cobalt niobate (CoNb2O6) in P4_2/mnm / DFT (PBEsol) / volume 11 Å³/atom; vs observed: CoNb2O6 (Pbcn): volume = 11.32 Å³/atom (diffraction)
antifluorite Mg2Sn in Fm-3m / AM05 / bulk modulus 44 GPa; vs observed: bulk modulus = 41.3 GPa (Voigt average from measured stiffnesses)
NaVPO5 in C2/c, in the ferromagnetic phase / r2SCAN+rVV10 (remark: doubtful: it includes the strain energy of another functional's geometry) / energy of formation -2.6 eV/atom
CuAl2-type dimolybdenum boride, (001) biaxial strain, ε∥ = +2%, ε⊥ = 0 / DFT-LDA / density of states within about 0.2 eV of the Fermi level 0.765 states/eV per atom
SrC2N2Se2 in C2/c, uniaxial strain ε = -3.6% along [001] / DFT (PBEsol) / volume 20 Å³/atom
ScBiSb2Te6, sheet / HSE06 hybrid DFT (remark: doubtful) / ionization energy 5.7 eV
CaInNH2 in P-6m2 / rev-vdW-DF2 / energy of formation 0.1 eV/atom
GeSi2N4 in R3m, at 8 GPa / r2SCAN meta-GGA / change in volume -2.535 %
ordered MnS0.5Se0.5 in P3m1, fixed Zn2SSe cell / DFT (PBE) / computed band gap 0.0 eV
ordered Ga0.5Al0.5N in Pmn2_1, uniaxial strain ε = -2.4% along [100] / DFT (PBE) / hole mass (harmonic mean over directions) 0.593 m_e / energy relative to the unstrained cell 6.349 meV/atom / uniaxial stress, positive in tension -7.546 GPa
CdZn3S2Se2 in R3m / r2SCAN+D3(BJ) / mean electron mass 0.15 m_e
rock-salt ZnO in Fm-3m, -1% biaxial strain in the (111) plane / GW (G₀W₀@LDA) / computed smallest direct gap 3.413 eV; vs observed: unstrained ZnO (P63mc): band gap = 3.2 eV (bulk)